hexagonal BN (#187), pressure: 4 GPa / rVV10 / atomic volume: 8 Å3/atom; vs experimental value: BN (F-43m) at ambient pressure: volume 5.91 Å³/atom (diffraction)
α-WSi2, (100) in-plane biaxial strain of -1.5%, no out-of-plane cell relaxation / PBEsol (remark: without LO-TO splitting) / highest phonon wavenumber at q = 0 (without LO–TO splitting): 477 cm⁻¹; vs experimental value: WSi2 (I4/mmm): highest zone-centre phonon 450 cm⁻¹ (film, Raman scattering)
AgLiSO4 (P63) / MACE-MPA-0 (machine-learned potential) / formation enthalpy: -1.5 eV per atom
rhombohedral NaLiNb2O6 (#146), +2.25% shear, axes [0001] and [1-100] / GLLB-SC / electron band mass: 1.38 mₑ
monoclinic WSi3O8 (#5), +1% [001] uniaxial strain / PET-OMAD-S (machine-learned potential) / atomic volume: 16 Å3/atom
hexagonal BP (#187) / LDA / atomic volume: 15 Å3/atom; vs experimental value: BP (F-43m): volume 11.68 Å³/atom (diffraction)
trigonal W2Ag (#164) / LDA / atomic volume: 16 Å3/atom
tetragonal In2AsSb (#115) / PBE / ρ_calc: 6.823 g cm⁻³ / avg. NN distance rNN: 2.941 Å / cell parameter a: 5.716 Å / c lattice constant: 3.175 Å / avg. NN distance at the As site (4 neighbors): 2.902 Å
rhombohedral CdS (#160) / PBE / ρ_calc: 4.588 g cm⁻³ / avg. NN distance rNN: 2.570 Å / cell parameter a: 4.199 Å / c lattice constant: 82.19 Å / avg. NN distance at the Cd site (4 neighbors): 2.570 Å; vs experimental value: CdS (hexagonal, P63mc): density 4.82 g/cm³ (298 K)
orthorhombic HInO2 (#31) / HSE06@PBE / computed energy band gap: 3.5 eV; vs experimental value: optical gap 3.7 eV (at an unstated temperature, by diffuse reflectance, on a powder)
trigonal Sc2Ge2Te5 (#164), +3% [1-100] uniaxial strain / PBEsol0 / computed Eg (direct): 1.526 eV
rhombohedral MnTiO3 (#161) / mBJ / magnetic moment per atom: 0.0 Bohr magnetons per atom
rhombohedral Na2TaNbO6 (#146) / PBEsol (remark: doubtful: the k-points may have missed a band edge, or a crossing of bands) / computed energy band gap: 4.3 eV
cubic Cs2NaFeF6 / BLYP / lowest q = 0 optical phonon frequency ν_opt (minus sign if imaginary): 73.19 cm⁻¹
GeSi3O8 (C2), +1.6% uniaxial strain along [010] / PBEsol+D3 / electron band mass: 0.70 mₑ
Cu2WS4, freestanding sheet, uniaxially strained in-plane by +2%, normal to a shortest lattice vector / PBEsol / avg. NN distance rNN: 2.255 Å / vertical height h between the lowest and highest atoms: 2.566 Å / d_min(Cu–first shell): 2.304 Å / first-shell Cu bond distance (max.): 2.315 Å / in-plane lateral strain: -0.194 %